{"formula": "aluminum nitride", "sg": "R3m", "case": "uniaxial [0001] strain of -1.6%", "xc": "DFT (r2SCAN)", "mean atomic volume [A^3/atom]": 10.3, "measured": "unstrained AlN (P63mc): volume 10.43 Å³/atom (diffraction)"}
{"formula": "Sc₉Hf₂Zr", "sg": "Immm", "xc": "MACE-MPA-0 (machine-learned potential)", "mean atomic volume [A^3/atom]": 23.6}
{"formula": "Mg₂Al₂Te₄Se", "sg": "P3̄m1", "case": "uniaxial [11̄00] strain of -1%", "xc": "rVV10", "mean atomic volume [A^3/atom]": 29.3}
{"formula": "K2LiInBr2Cl4", "sg": "P1", "xc": "MACE-MPA-0 (machine-learned potential)", "mean atomic volume [A^3/atom]": 34.4}
{"formula": "SrBi₂O₄", "sg": "C2/m", "xc": "r²SCAN+D3(BJ)", "mean atomic volume [A^3/atom]": 17.9}
{"formula": "C₂Cl₄S₂", "sg": "P2₁/c", "case": "pressurized to 6 GPa", "xc": "r²SCAN+D3(BJ)", "mean atomic volume [A^3/atom]": 17.2}
{"formula": "MgHg4Se4Te", "sg": "I-4m2", "xc": "MACE-MPA-0 (machine-learned potential)", "mean atomic volume [A^3/atom]": 31.4}
{"formula": "PtCuAl₂", "sg": "I4/mmm", "xc": "DFT (PBEsol)", "mean atomic volume [A^3/atom]": 13.6}